DFT results

LuNi (#62) by r²SCAN+rVV10 -> bulk modulus 99 GPa
Mg2TeSe (I-42d), (110) surface by HSE06, as a correction to r²SCAN+rVV10 -> ionisation energy by HSE06 at the most stable face 6.48 eV, electron affinity by HSE06 3.02 eV
Ti4PbC3 (#194), (0001) surface plane by r²SCAN+rVV10 -> work function 4.80 eV
K2HfF6 (#15), (021) surface plane by the study of adsorption in HSE06+D4 (starting from r²SCAN+rVV10's structures) -> adsorption energy of H by HSE06+D4 2.65 eV
ZrTe2 (#164) by vdW-DF-cx -> formation energy -0.89 eV per atom [measured: formation enthalpy = -294.1 kJ/mol (powder, 298.15 K, fluorine combustion calorimetry)]
PbBiVO5 (#12) by DFT-HSE06 -> calculated least direct gap 3.92 eV, calculated band gap with spin-orbit coupling 3.48 eV
SnGe3O8 (Immm) by DFT-HSE06 -> volume 10.0 Å³ per atom
Ba3Si6O12N2 (P-3) by G0W0 with the Bethe-Salpeter equation (from r²SCAN) (remark: estimated for the indirect exciton, with the direct one at 7.10 eV) -> calculated optical gap by G0W0 and the Bethe-Salpeter equation 6.84 eV [measured: optical gap = 5.25 eV (powder, Tauc plot with exponent 1/2, diffuse reflectance)]
LiGe2N3 (#36), (110) surface plane by r²SCAN+rVV10 -> ionization potential 5.91 eV
LiHoGe (P-62m) by DFT-r2SCAN -> bulk modulus 66 GPa
Fe14CoGa (#65) by DFT-r2SCAN -> shear modulus 78 GPa, Young's modulus 204 GPa
Ca8In3 (#2) by DFT-r2SCAN (remark: the magnetic order is undecided) -> net magnetic moment 0.06 μB per atom
FeAl15Sn8O32 (#1) by HSEsol -> formation energy -2.52 eV per atom
La2MgAl7 (P-4m2), (111) surface by r²SCAN+rVV10 -> work function 3.90 eV
AgAlTeSe (I212121) by DFT-HSE06 -> calculated band gap 2.07 eV
1:2 ordered perovskite Ba3NiNb2O9, (0001) surface plane by DFT-r2SCAN -> surface energy 1.03 J/m²
Na4Ba3As4 (#71) by r²SCAN+rVV10 -> bulk modulus 35 GPa
CaLaFeWO6 (#1) by r²SCAN+U+rVV10 -> shear modulus 57 GPa, Young's modulus 152 GPa
PdSnSe2 (Pbcm) by DFT-r2SCAN -> density 6.99 g/cm³, energy above competing phases 83 meV/atom, cohesive energy 3.47 eV/atom, states at Fermi level 0.35 per eV per atom
SrCa7Ta12O38 (#146) by r²SCANh -> calculated band gap 4.20 eV
Ba8Nb7O24 (P3m1) by a learned potential, on slabs that it relaxed and DFT didn't -> mean surface energy of the equilibrium shape, from slabs that a learned potential relaxed and DFT didn't 0.88 J/m², share of the equilibrium shape on its main form of face, from slabs that a learned potential relaxed and DFT didn't 49 %, flatness of the equilibrium shape, from slabs that a learned potential relaxed and DFT didn't 1.61, elongation of the equilibrium shape, from slabs that a learned potential relaxed and DFT didn't 1, sphericity of the equilibrium shape, from slabs that a learned potential relaxed and DFT didn't 0.83
TaTe3 (#63) by rev-vdW-DF2 -> volume 26.6 Å³ per atom
Y2HfO5 (#63) by DFT-r2SCAN -> calculated least direct gap 4.89 eV
Ti6Al7 (#83) by DFT-r2SCAN -> largest atomic moment 0.39 μB, magnetisation 0.00 T, size of the spin polarisation at Fermi level 0.00 %
Hf3Sn (#86) by r²SCAN+rVV10 -> net magnetic moment 0.00 μB per atom
MnAl5 (#189) by DFT-r2SCAN -> volume 14.9 Å³ per atom
Sr(NO3)2 (Pa-3) by DD-r²SCANH with spin-orbit coupling -> excess of the least direct gap over the band gap by DD-r2SCANH 0.00 eV
Y2Sc2Ga2O (#139) by DFT-r2SCAN -> net magnetic moment 0.00 μB per atom
ScRhGe (P-62m) by DFT-r2SCAN -> density 7.44 g/cm³, energy above competing phases -64 meV/atom, cohesive energy 5.50 eV/atom, states at Fermi level 0.33 per eV per atom
CeCuAgIn (#216) by DFT-r2SCAN -> formation energy -0.29 eV per atom
InGaN2 (#122) by HSE06 with spin-orbit coupling where it matters, over all directions -> mean electron effective mass 0.14 electron masses
chalcopyrite CuAlS2 (I-42d) by HSEsol -> calculated band gap 3.07 eV [measured: band gap = 3.5 eV (chalcopyrite, direct)]